{"formula": "Bi2Te3", "sg": "R-3m", "case": "at 4.5 GPa", "xc": "r2SCAN+D3(BJ)", "calculated bandgap energy [eV]": 0.32, "observed": "Bi2Te3 (rhombohedral tetradymite, R-3m) at ambient pressure: band gap = 0.13 eV (earlier experiments)"}
{"formula": "AlGa3N4", "sg": "P3m1", "xc": "WC", "calculated bandgap energy [eV]": 2.44, "observed": "AlGa3N4 (alloy, P63mc): band gap = 3.95 eV (film, 106 nm, 300 K, spectroscopic ellipsometry)"}
{"formula": "Zn4S3Se", "sg": "Pm", "xc": "PBE0", "calculated bandgap energy [eV]": 3.52}
{"formula": "ZnSnO2", "sg": "R-3m", "xc": "PBE0@PBE", "calculated bandgap energy [eV]": 1.36}
{"formula": "W2RuIrO8", "sg": "Cmm2", "xc": "AM05", "calculated bandgap energy [eV]": 0.00}
{"formula": "TiKPCl", "sg": "R3m", "case": "-1.5% [0001] uniaxial strain", "xc": "DFT (PBEsol)", "calculated bandgap energy [eV]": 0.00}
{"formula": "VZrN2", "sg": "P-3m1", "case": "ε_biax = -3% in the (0001) plane", "xc": "DFT (PBE)", "calculated bandgap energy [eV]": 0.00}
{"formula": "ZrTiO4 (zirconium titanate)", "sg": "P4/mmm", "xc": "HSE06 hybrid DFT", "calculated bandgap energy [eV]": 2.79, "observed": "ZrTiO4 (alloy, Pbcn): band gap = 3.65 eV (diffuse reflectance at room temperature)"}
{"formula": "HfTiCN", "sg": "R3m", "case": "-1% [11-20] uniaxial strain", "xc": "rSCAN", "calculated bandgap energy [eV]": 0.00}
{"formula": "tetragonal rutile tin dioxide", "xc": "HSE06 hybrid DFT", "calculated bandgap energy [eV]": 2.27, "observed": "band gap = 3.5 eV (approximate)"}
{"formula": "GaSc3Y4N8", "sg": "P2/m", "xc": "HSEsol", "calculated bandgap energy [eV]": 1.17}
{"formula": "Cd3SSeTe", "sg": "P3m1", "xc": "mBJ", "calculated bandgap energy [eV]": 1.20}
{"formula": "NbTaAg2O6", "sg": "R3", "xc": "optB86b-vdW", "calculated bandgap energy [eV]": 1.66}
{"formula": "AlGaIn2P4", "sg": "I-4", "case": "ε_biax = +2% in the (100) plane", "xc": "DFT (PBEsol)", "calculated bandgap energy [eV]": 1.20, "observed": "unstrained Al0.25Ga0.25In0.5P (alloy, F-43m): band gap = 2.25 eV (disordered alloy, at direct-indirect crossover composition)"}
{"formula": "SnHfCd2O6", "sg": "P4/m", "xc": "r2SCANh", "calculated bandgap energy [eV]": 2.39}
{"formula": "Ga2TeSe", "sg": "P-6m2", "case": "+1.6% uniaxial strain along [1-100]", "xc": "PBEsol+D3(BJ)", "remark": "doubtful: the gap is so narrow that the bands may be crossed or inverted", "calculated bandgap energy [eV]": 0.09, "observed": "GaTe0.5Se0.5 (alloy, monoclinic, C2/m): band gap = 1.8 eV (nanostructure, photoluminescence)"}
{"formula": "NaO (sodium peroxide)", "sg": "Immm", "xc": "HSE06@PBE", "calculated bandgap energy [eV]": 3.84}
{"formula": "NbTaHfC3", "sg": "P-3m1", "case": "P-3m1 atomic arrangement with 0% mixed pairs", "xc": "PW91", "calculated bandgap energy [eV]": 0.00}
{"formula": "Au2InSb3", "sg": "P3m1", "case": "at 1.5 GPa", "xc": "HSEsol", "calculated bandgap energy [eV]": 0.00}
{"formula": "NbW3C4", "sg": "P4/mmm", "xc": "DFT (PBEsol)", "calculated bandgap energy [eV]": 0.00}
{"formula": "SnVS4", "sg": "C2/m", "xc": "HSE06 hybrid DFT", "calculated bandgap energy [eV]": 0.00}
{"formula": "α-mercurous molybdate", "xc": "HSE06@PBE", "calculated bandgap energy [eV]": 2.56}
{"formula": "Cr3Se4", "case": "2D form, uniaxial strain of +2% parallel to the shortest primitive vector", "xc": "DFT-LDA", "calculated bandgap energy [eV]": 0.00}
{"formula": "PtZrS4", "sg": "P2/c", "case": "at 4 GPa", "xc": "PBE+D3(BJ)", "calculated bandgap energy [eV]": 0.46}